1. HfSeSnTe3 [Pm, monoclinic]: r2SCAN (remark: doubtful: it includes the strain energy of another functional's geometry) E_f -0.65 eV atom⁻¹
2. C3Ge3Si4Sn2 [Pmm2, orthorhombic]: LDA (remark: doubtful: it includes the strain energy of another functional's geometry) E_f 0.37 eV atom⁻¹
3. In5Te6 [C2/m, monoclinic]: r2SCAN E_f -0.40 eV atom⁻¹
4. CoMo2Rh [P4/mmm, tetragonal]: HSE06 E_f 0.12 eV atom⁻¹
5. Co4Ni3Pd2Pt [P4mm, tetragonal]: PBEsol E_f 0.06 eV atom⁻¹
6. HfPtS6Sn [P3m1, trigonal]: SCAN+rVV10 (remark: doubtful: it includes the strain energy of another functional's geometry) E_f -0.97 eV atom⁻¹
7. AsBiLa2 [Imma, orthorhombic]: PET-OMAD-S (machine-learned potential) E_f -1.09 eV atom⁻¹
8. AgISrTe [P4/nmm, tetragonal]: TPSS E_f -1.02 eV atom⁻¹
9. S2Se4Sn2Ta [Cm, monoclinic]: rVV10 E_f -0.54 eV atom⁻¹
10. Al2C2MoNb3 [P3m1, trigonal]: HSE06 E_f -0.56 eV atom⁻¹
11. BiIn4 [C2/m, monoclinic]: RPA@r²SCAN (remark: doubtful: it includes the strain energy of another functional's geometry) E_f 0.02 eV atom⁻¹
12. Cr2MnNbO8 [Cm, monoclinic]: HSE06 (remark: doubtful: it includes the strain energy of another functional's geometry) E_f -2.10 eV atom⁻¹
13. LaNiRuSn2 [P4/nmm, tetragonal]: r²SCAN+rVV10 (remark: doubtful: it includes the strain energy of another functional's geometry) E_f -0.55 eV atom⁻¹
14. C4GeNb2Ti [P3m1, trigonal]: MACE-MPA-0 (machine-learned potential) E_f 0.07 eV atom⁻¹
15. AgAu2Sn [Cmc2_1, orthorhombic]: WC E_f -0.01 eV atom⁻¹
16. WAu4 [I4/m]: PET-OMat-S (machine-learned potential) E_f 0.39 eV atom⁻¹
17. ordered TiGa0.75Al0.25 [Pmm2, orthorhombic]: PBEsol E_f -0.46 eV atom⁻¹
18. AuPb4Pt3Sr2 [P-4m2, tetragonal]: SevenNet-l3i5 (machine-learned potential) E_f -0.49 eV atom⁻¹
19. Fe3Ni7 [C2/m, monoclinic]: PBEsol E_f -0.06 eV atom⁻¹
20. Li2O3Ta [Immm, orthorhombic]: BLYP (remark: doubtful: it includes the strain energy of another functional's geometry) E_f -2.55 eV atom⁻¹
21. Al8Ir3Pt2Rh3 [C2/m, monoclinic]: HSE06 (remark: doubtful: it includes the strain energy of another functional's geometry) E_f -1.20 eV atom⁻¹
22. Mg3Sn3Se2Te4 [C2/m]: r2SCAN E_f -0.67 eV atom⁻¹
23. CuTi2 [Fd-3m, cubic]: PBEsol E_f -0.04 eV atom⁻¹ [observed: CuTi2 (I4/mmm): formation enthalpy = -24.6 kJ/mol (calorimetry)]
24. Ga2Se2Te [R3m, rhombohedral]: r²SCAN+rVV10 E_f -0.40 eV atom⁻¹
25. CuZnO2 [P3m1]: SOGGA E_f -0.88 eV atom⁻¹
26. O2Sc [Fm-3m, cubic]: r2SCAN E_f -2.75 eV atom⁻¹
27. ZnCu7 [Fm-3m]: r2SCAN E_f -0.03 eV atom⁻¹
28. C2Cr2Ta [R-3m, rhombohedral]: r²SCAN+rVV10 (remark: doubtful: it includes the strain energy of another functional's geometry) E_f -0.09 eV atom⁻¹
29. Co2InNi2U [Pm, monoclinic]: r2SCAN E_f -0.06 eV atom⁻¹
30. CCa2O4 [Pnma, orthorhombic]: MACE-MPA-0 (machine-learned potential) E_f -2.47 eV atom⁻¹
31. AsCaO6Sb [P-31m, trigonal]: HSE06 (remark: doubtful: it includes the strain energy of another functional's geometry) E_f -1.87 eV atom⁻¹
32. Al3In2N7Sc2 [Cm, monoclinic]: r2SCAN E_f -1.10 eV atom⁻¹